First-principles data

formula, space group, system, functional, remark, result, measured
CdHgZnTe3 (cadmium mercury zinc telluride), "P3m1, No. 156", -3.6% biaxial strain in the (0001) plane, Stillinger-Weber (force field), -, energy difference ΔE with respect to the unstrained lattice 22.13 meV/atom; mean in-plane stress (negative in compression) -3.021 GPa, -
spinel Co3Se4, Fd-3m, -, PW91, doubtful, degree of spin polarisation around E_F -3.87 %; maximum atom-resolved spin moment 0.175 μ_B, -
dichromium tritelluride, "P-31c, No. 163", +3% biaxial strain in the (0001) plane, PBEsol, "doubtful: the average over energy may be far from the value at the Fermi level itself, and can even change the other way", electronic density of states near the Fermi level (within about 0.4 eV) 0.401 states/eV per atom, -
epsilon-FeSi, P213, +1% biaxial strain in the (111) plane, GW (G₀W₀@PBE), "doubtful: the step to a band edge, which was taken from another method's bands, may not hold here", theoretical minimum direct band gap 0.178 eV, "unstrained FeSi (cubic FeSi (B20), P213): smallest direct gap = 0.07 eV (single crystal, 7 K, spectroscopic ellipsometry)"
Mg6ZnS7, R-3m, -, MACE-MPA-0 (machine-learned potential), without LO-TO splitting, ω_max(Γ) 397 cm⁻¹, -
zinc-blende gallium(III) arsenide, "F-43m, No. 216", +2% uniaxial strain along [111], bond-order (force field), -, lowest q = 0 optical phonon frequency ν_opt (minus sign if imaginary) 300.6 cm⁻¹, -
TiVO4, Pmn21, -, PBE, -, net magnetization 0.17 μB per atom, -
B4C4CaTi, "P4/m, No. 83", -3% biaxial strain in the (001) plane, PBEsol, -, electronic density of states near the Fermi level (within about 0.2 eV) 0.137 states/eV per atom; energy difference ΔE with respect to the unstrained lattice 44.95 meV/atom; mean in-plane stress (negative in compression) -27.55 GPa, -
K8VO6 (potassium vanadium oxide), "Cmc21, No. 36", -, PBE+U, -, lattice parameter a 12.27 Å; lattice parameter b 7.119 Å; lattice constant c 14.74 Å, -
ordered InP0.5As0.5, "P3m1, No. 156", -, r²SCAN, -, lattice parameter a 4.247 Å; lattice constant c 20.81 Å; theoretical density 5.142 g/cc; average nearest-neighbor distance ⟨d_NN⟩ 2.584 Å, -
thorium oxide, "Fm-3m, No. 225", -, PBEsol, without LO-TO splitting, ω_max(Γ) 451 cm⁻¹, highest zone-centre phonon = 465.7 cm⁻¹ (Raman)
In2GaAl3N6 (indium gallium aluminum nitride), "Cm, No. 8", -, PET-OMat-S (machine-learned potential), -, lowest q = 0 optical phonon frequency ν_opt (minus sign if imaginary) 90.73 cm⁻¹, -
Mg4HfTiO8, P2221, +2.4% biaxial strain in the (001) plane, AM05, -, theoretical minimum direct band gap 3.590 eV, -
dirubidium trisulfide, "Cmc21, No. 36", on the lattice of Cs2S3, PBE, -, average nearest-neighbor distance ⟨d_NN⟩ 2.611 Å; average Rb-site bond length (first coordination sphere) 3.626 Å, -
Hg2CdTe3, C2, -, LDA, -, volume 29.2 Å3/atom, -
AgCuIn2 intermetallic, "Pmm2, No. 25", at 4 GPa, LDA, -, electronic density of states near the Fermi level (within about 0.2 eV) 0.264 states/eV per atom; average electron speed at the Fermi level 9.595 10⁵ m/s, -